rutile-type CoF$_2$ | MACE-MPA-0 (machine-learned potential) | volume: 12 Å³ per atom; vs measured: volume 11.69 Å³/atom (diffraction)
RuSi$_2$ (space group Fm$\bar{3}$m, cubic) | GGA-PBE | volume: 15 Å³ per atom
Sr2Hg2CTe (space group P-6), at 1 GPa | PBE+D4 | volume: 26 Å³ per atom
V2Ir3Cu3 (space group P-4m2), at 10 GPa | PET-OMat-S (machine-learned potential) | volume: 13 Å³ per atom